LiC2H (space group P21/m) was studied in HSE06, where its calculated lowest direct bandgap equals 5.24 eV. In experiments on BiNbO4 (P-1), the optical gap is 3.36 eV (at an unstated temperature, by diffuse reflectance, on a polycrystal). Within r2SCAN+rVV10, bismuth niobate (BiNbO4) (space group No. 15) is found to have a calculated lowest direct bandgap of 2.97 eV. Within HSE06, LiAuS (space group Cmme) is found to have a calculated lowest direct bandgap of 2.76 eV. Cs2TlSbBr6 (space group No. 225) was studied in HSE06, where its calculated lowest direct bandgap equals 1.74 eV, its ρ_calc equals 4.19 g cm⁻³ and its energy relative to the most stable decomposition products equals 18 meV per atom. NbS2F2 (space group P-1) was studied in r2SCAN, where its calculated lowest direct bandgap equals 1.90 eV. Within r2SCAN, BeScON (space group No. 156) is found to have a calculated lowest direct bandgap of 3.77 eV. Within HSE06, Tl3In3TeS2 (space group No. 157) is found to have a calculated lowest direct bandgap of 1.03 eV and a calculated band gap with SOC of 0.59 eV. Within HSE06+D3, Hg(IO3)2 (space group P21) is found to have a calculated lowest direct bandgap of 4.30 eV and a ρ_calc of 6.40 g cm⁻³.